First-principles data

Formula; Space group; Case; Functional; Result; measured
Sr3SeTe2; P-3m1; on the lattice of Ba3SeTe2; PBE0; calculated Eg^dir 3.405 eV; -
ordered Sn0.75Ge0.25O2; P-4m2; -; AM05; calculated Eg^dir 1.746 eV; -
CdLuPO; R-3m; -; HSE12; calculated Eg^dir 1.529 eV; -
MgSnBr6; R-3; +3% biaxial strain in the (0001) plane, other dimensions held; hybrid DFT (HSE06); "calculated Eg^dir 2.219 eV; E(ε) − E(0) 5.981 meV per atom; mean in-plane normal stress in the tension-positive convention 1.024 GPa"; -
Pb2In2O5 (lead indium oxide); P4/mmm; lattice parameters set to Ba2In2O5 values; hybrid DFT (HSE06); calculated Eg^dir 1.964 eV; -
AlN (aluminum nitride); Fm-3m; -; DFT (r2SCAN); calculated Eg^dir 6.530 eV; AlN (F-43m): smallest direct gap = 5.93 eV (film, spectroscopic ellipsometry)
MgHg2S3 (magnesium mercury sulfide); Imm2; -; hybrid DFT (HSE06); calculated Eg^dir 1.511 eV; -
MgSbSe2Br; C2/m; -; hybrid DFT (HSE06); calculated Eg^dir 2.322 eV; -
ordered Sn0.5Si0.5O2; Cmmm; -; hybrid DFT (HSE06); calculated Eg^dir 4.159 eV; -
beta-V2O5; -; -2.4% biaxial strain parallel to (001); DD-r2SCANH; calculated Eg^dir 3.492 eV; unstrained V2O5 (Pmmn): smallest direct gap = 2.3 eV (powder, diffuse reflectance)
GaAl4P2N3; C2; -; hybrid DFT (HSE06); calculated Eg^dir 2.548 eV; -
CaCdSi; F-43m; -; DFT (r2SCAN); calculated Eg^dir 1.227 eV; -
KLiMgSe2 (potassium lithium magnesium selenide); I-4m2; -; vdW-DF-cx; calculated Eg^dir 2.644 eV; -
Al3InAsSb3; Cm; external pressure of 3 GPa; PBE0-1/3; calculated Eg^dir 2.213 eV; -
ordered Al0.25In0.75S2; Cm; -; optPBE-vdW; calculated Eg^dir 1.040 eV; -
WNa3O3F3; R3; +2.4% [0001] uniaxial strain, lateral dimensions fixed; hybrid DFT (HSE06); calculated Eg^dir 6.353 eV; -